{"compound": "In₂Te₅(I)", "method": "r²SCAN+rVV10 with independent particles and HSE06's gap", "ion-clamped dielectric constant within the independent-particle approximation (IPA)": 12.15, "spread in the absorption edge across light polarizations [eV]": 0.08, "maximum theoretical power conversion efficiency (PCE) of a solar absorber layer 500 nm thick [%]": 21.7, "α at λ = 589 nm [per μm]": 26.38}
{"compound": "MoAg4Zn5", "space_group": "P4/mmm", "method": "a learned potential, at 300 K with vibrations, on a structure that the potential relaxed and DFT didn't", "mean atomic volume at T = 300 K from a machine-learned force field with lattice vibrations [Å³ per atom]": 15.49}
{"compound": "orthorhombic Ca₂Si", "space_group": "#62", "method": "a calculation of effective masses (r²SCAN on HSE06's structure, without spin-orbit coupling)", "⟨m_h*⟩ [m_e]": 0.57, "electron DOS mass [m_e]": 0.39, "electron effective mass in the lightest direction [m_e]": 0.14, "electron effective mass in the heaviest direction [m_e]": 0.73, "CB to CB+1 separation ΔE at the CBM k-point [eV]": 0.79, "hole DOS mass [m_e]": 0.93}
{"compound": "tetragonal AgRbO", "space_group": "#139", "method": "r²SCAN+rVV10", "magnetic moment [μB per atom]": 0.00}
{"compound": "tetragonal Al₄NiCoLi", "space_group": "#123", "method": "r²SCAN", "V/N [Å³ per atom]": 13.5}
{"compound": "monoclinic Sn₂PbP₃", "space_group": "#12", "method": "r²SCAN+rVV10", "V/N [Å³ per atom]": 26.5}
{"compound": "rhombohedral Ta₂IrAg₃S₆", "space_group": "#166", "method": "HSE06", "calculated direct band gap [eV]": 1.21}
{"compound": "LiSrSb", "space_group": "Pnma", "method": "r²SCAN with spin-orbit coupling", "valley splitting Δ_v of the valence band edge at the r²SCAN level [meV]": 0.000}
{"compound": "hexagonal ArZrCl₃", "space_group": "#194", "method": "r²SCAN+rVV10", "optical transmission window width above the lowest-energy plasmon [eV]": 2.76, "width of the spectral range with hyperbolic behavior [eV]": 1.91, "chroma √(a*² + b*²)": 41, "color coordinate L*": 52, "CIELAB a*": 19, "b* color value (+ yellow, − blue)": 37}
{"compound": "cubic Li₂As", "space_group": "#225", "system": "temperature: 300", "method": "PET-OMAD, anharmonic (SCPH), on a structure that the potential relaxed and DFT didn't", "lowest static mode wavenumber in the superlattice at 300 K from SCPH using a machine-learned force field [cm^-1]": 34, "static frequency of the softest cell-doubling mode at 300 K (SCPH, machine-learned potential) [cm^-1]": 60, "anharmonicity measure σ^A at 300 K (SCPH, MLIP)": 0.40, "MLIP-based SCPH lattice vibrational free energy at 300 K [meV/atom]": -2.4, "minimum T with no imaginary phonon modes (SCPH + MLIP) [K]": 0.0}
{"compound": "orthorhombic SnLiTeI", "space_group": "#25", "method": "r²SCAN+rVV10", "mass per unit volume [g/cm3]": 5.22, "cohesive energy E_c [eV/atom]": 3.05}
{"compound": "CuI-IV", "method": "r²SCAN+D4", "formation energy [eV/atom]": -0.17, "experiment": "CuI (marshite, F-43m): formation enthalpy -67.8 kJ/mol, or -0.351 eV/atom (298 K)"}
{"compound": "rhombohedral UCaO₄", "method": "r²SCAN", "electronic part of the relative permittivity (ε_el)": 5.63, "wavenumber of the lowest optical phonon at the Γ point [cm^-1]": 161, "top of the phonon spectrum at Γ with the LO–TO correction applied [cm^-1]": 757, "lowest polar transverse optical phonon frequency ω_TO [cm^-1]": 161, "static birefringence": 0.85}
{"compound": "rhombohedral TiHfC₂", "space_group": "#166", "method": "r²SCAN", "ρ(300 K) for 8 nm × 8 nm wire from r2SCAN [μΩ cm]": 45.3}
{"compound": "α-CaF₂", "method": "r²SCAN", "remark": "without LO-TO splitting", "top zone-centre optical mode [cm^-1]": 328, "experiment": "highest zone-centre phonon 323 cm⁻¹ (fluorite, single crystal, 300 K, Raman spectroscopy)"}
{"compound": "MgSnN2", "space_group": "Pmc21", "method": "r²SCAN+rVV10", "formation energy [eV/atom]": -0.56}
{"compound": "hexagonal SnLiBr₃", "space_group": "#173", "method": "DD-r²SCANH with spin-orbit coupling", "bandgap difference (lowest direct − fundamental, DD-r2SCANH) [eV]": 0.28}
{"compound": "monoclinic AcLiSb₂Se", "space_group": "#8", "system": "wavelength: 1064, thickness: 10", "method": "r²SCAN+rVV10", "b* color value (+ yellow, − blue)": 11, "chroma √(a*² + b*²)": 12, "solar absorption efficiency of a flat surface [%]": 44, "visible light transmission (VLT) at 10 nm film thickness [%]": 56, "width of the spectral range with hyperbolic behavior [eV]": 2.18, "difference in reflectivity between polarization directions at a wavelength of 1064 nm [points]": 61}
{"compound": "LiAsTe2", "space_group": "R-3m", "method": "HSE06+D3", "remark": "without LO-TO splitting", "top zone-centre optical mode [cm^-1]": 276}
{"compound": "orthorhombic Mg₄₄Ba₅P₁₀", "space_group": "#65", "method": "r²SCAN", "mass per unit volume [g/cm3]": 2.51, "signed distance to the hull of all other phases (positive above) [meV/atom]": 50, "cohesive energy E_c [eV/atom]": 2.45, "density of states at the Fermi energy [per eV per atom]": 0.26}
{"compound": "rhombohedral Ti₂B₂N", "space_group": "#166", "method": "r²SCAN", "magnetic moment [μB per atom]": 0.00}
{"compound": "rhombohedral Sn₂Zr₅N₃", "space_group": "#166", "method": "r²SCAN+rVV10", "transport spin polarisation P_t (negative for minority spin) [%]": 0.0, "root-mean-square Fermi speed ⟨v_F²⟩^(1/2) [10⁵ m/s]": 5.74, "lowest intraband plasma frequency over all polarization directions [eV]": 2.86, "resistivity–mean free path product [10⁻¹⁶ Ω m²]": 16.9, "ρλ along the best axis [10⁻¹⁶ Ω m²]": 13.7, "highest ρλ among the transport axes [10⁻¹⁶ Ω m²]": 31.5}
{"compound": "monoclinic NbLiO₂F₂", "space_group": "#5", "method": "r²SCAN+rVV10", "magnetic moment [μB per atom]": 0.00}
{"compound": "LiYSbAs", "space_group": "P4/nmm", "method": "r²SCAN", "formation energy [eV/atom]": -1.03}
{"compound": "rhombohedral CdBi₂Te₄", "space_group": "#166", "method": "HSE06", "calculated band gap E_g [eV]": 0.76}
{"compound": "rhombohedral Mg₃TeO₆", "space_group": "#146", "method": "HSE06", "calculated band gap E_g [eV]": 5.04}
{"compound": "BaBiO2I", "space_group": "Cmcm", "method": "r²SCAN", "thermal pressure coefficient at 300 K (r2SCAN) [MPa/K]": 1.71, "(∂T/∂P)_S at 300 K (r2SCAN) [K/GPa]": 10.9}
{"compound": "hexagonal Ba₂B₃S₆F", "space_group": "#174", "method": "HSE06", "formation energy [eV/atom]": -1.42}
{"compound": "orthorhombic Pd₂Ba₂Si", "space_group": "#43", "method": "r²SCAN", "formation energy [eV/atom]": -0.68}
{"compound": "CaHgO2", "space_group": "R-3m", "method": "HSE06", "calculated direct band gap [eV]": 4.31, "mass per unit volume [g/cm3]": 6.48}
{"compound": "rhombohedral ScNi₂YO₆", "space_group": "#146", "method": "HSE06", "magnetic moment [μB per atom]": 0.00}
{"compound": "orthorhombic Al₂MgF₈", "space_group": "#21", "method": "r²SCAN+rVV10", "formation energy [eV/atom]": -3.81}